First-principles data

formula  space group  system  theory  remark  result  lab value
1T-hafnium(IV) selenide  No. 164  (0001) biaxial strain, ε = +1.5%  CHGNet 0.3.0+D3(BJ) (machine-learned potential)  -  strain energy Es 2.274 meV atom⁻¹; half-trace of the in-plane stress tensor (compression negative) 0.982 GPa  -
SnPb₅C₄Ge₂  No. 156  under an applied pressure of 0.5 GPa  LDA  -  mean atomic volume 20.0 Å3/atom  -
WHf₃Se₅Te₃  No. 156  -  rVV10  -  formation energy from the elements -0.71 eV/atom  -
ordered Mg₀.₇₅Zn₀.₂₅O  No. 166  -  GW (G₀W₀@PBE)  -  computed electronic band gap 5.14 eV  -
AsSbSTe₂  -  atomically thin sheet  LDA  doubtful  ionization potential (IP) 5.90 eV  -
wurtzite cadmium(II) telluride  -  -  LDA  -  mean atomic volume 33.1 Å3/atom  CdTe (F-43m): volume 34.01 Å³/atom (diffraction)
matlockite-type BaFCl  No. 129  (001) biaxial strain, ε = +0.8%  HSE06@PBE  -  computed minimum direct band gap 6.903 eV  -
KYZr₂O₆  No. 123  -  MACE-MPA-0 (machine-learned potential)  -  formation energy from the elements -3.17 eV/atom  -
CuCoPtNi  Pmmm  -  PET-OMat-S (machine-learned potential)  -  formation energy from the elements 0.00 eV/atom  -
In2S2Te  I4/mmm  -  PBE+D3(BJ)  -  computed electronic band gap 0.00 eV  -
ordered Mg₀.₂₅Cd₀.₇₅O  No. 156  -  MACE-MPA-0 (machine-learned potential)  -  lowest optical phonon frequency at Γ (imaginary shown as negative) 39.44 1/cm  -
Pb₅C₃Ge₂  No. 156  -  SCAN  -  mean atomic volume 23.8 Å3/atom  -
Au2BrI  Amm2  -  PBE+D3(BJ)  -  a 3.804 Å; lattice parameter b 6.985 Å; c-axis lattice parameter 8.421 Å; ρ 8.917 g/cm3; average nearest-neighbor distance 2.619 Å; minimum first-shell coordination distance d_min of I 2.678 Å  -
AlBN₂  No. 51  under an applied pressure of 4.5 GPa  HSE06@PBE  -  computed electronic band gap 3.43 eV  -
zincblende gallium(III) antimonide  -  -3% [111] uniaxial strain  PBEsol  -  mean atomic volume 28.1 Å3/atom  -
orthorhombic copper germanium selenide  -  -  SCAN  -  average DOS within approximately ±0.4 eV of the Fermi level 0.169 states/eV per atom  -
AgPt3  Pm-3m  on the lattice of AgAl3  LDA  -  average DOS within approximately ±0.2 eV of the Fermi level 0.960 states/eV per atom  -
Si₇C  No. 215  -  LDA  doubtful  average DOS within approximately ±0.2 eV of the Fermi level 0.054 states/eV per atom  -
Fe2AsBr  R-3m  -  PBEsol  -  formation energy from the elements 0.17 eV/atom  -
Sr2GaTaO6  I4/m  -1% uniaxial strain along [001]  PBEsol  -  low-frequency dielectric constant 27.4  unstrained Sr2GaTaO6 (phase not stated): static permittivity 27 (ceramic, microwave frequency)
Ag₇Cd  No. 65  (010) biaxial strain, ε = +2%  LDA  -  average DOS within approximately ±0.2 eV of the Fermi level 0.246 states/eV per atom; half-trace of the in-plane stress tensor (compression negative) 1.530 GPa  -
BiO2  P42/mnm  -  LDA (VWN)  -  average DOS within approximately ±0.2 eV of the Fermi level 0.381 states/eV per atom  -
ordered Zr₀.₈Ti₀.₂N  No. 166  -  RPBE  doubtful: it includes the strain energy of another functional's geometry  formation energy from the elements -1.73 eV/atom  -
B2 NiMn  Pm-3m  +1% biaxial strain in the (001) plane  PET-OMat-S (machine-learned potential)  without LO-TO splitting  maximum zone-center phonon frequency (no LO-TO splitting) 241 1/cm  -
Pb₂ZnO₃  No. 12  -  PBEsol  -  computed minimum direct band gap 1.903 eV  -
ordered LiZn₀.₅Cd₀.₅P  No. 115  -1% [100] uniaxial strain  CHGNet 0.3.0 (machine-learned potential)  -  lowest optical phonon frequency at Γ (imaginary shown as negative) 55.27 1/cm  -
ordered InSb₀.₈As₀.₂  No. 160  -  LDA  doubtful  average DOS within approximately ±0.2 eV of the Fermi level 0.033 states/eV per atom  -
rhombohedral bismuth iron oxide  No. 161  under an applied pressure of 5 GPa  PBEsol+U  -  electron effective mass 1.94 m0  -
ordered K₀.₅Li₀.₅TaO₃  No. 160  -  SevenNet-0 (machine-learned potential)  -  lowest optical phonon frequency at Γ (imaginary shown as negative) -222.5 1/cm  -
BaSr2MgGe2O8  P-3m1  -4.5% biaxial strain in the (0001) plane  PBE  -  a 5.428 Å; c-axis lattice parameter 7.316 Å; ρ 5.427 g/cm3; average nearest-neighbor distance 1.943 Å; minimum first-shell coordination distance d_min of Ba 2.828 Å; distance from Ba to its farthest first-shell neighbor 2.828 Å  -
ordered W₀.₅Mo₀.₅SSe  No. 156  under an applied pressure of 1.5 GPa  WC  -  harmonic mean of the directional hole effective masses 0.730 m0  -
HfZr₂CN₂  No. 156  -  PBE  -  a 3.265 Å; c-axis lattice parameter 7.992 Å; ρ 9.022 g/cm3; average nearest-neighbor distance 2.293 Å  -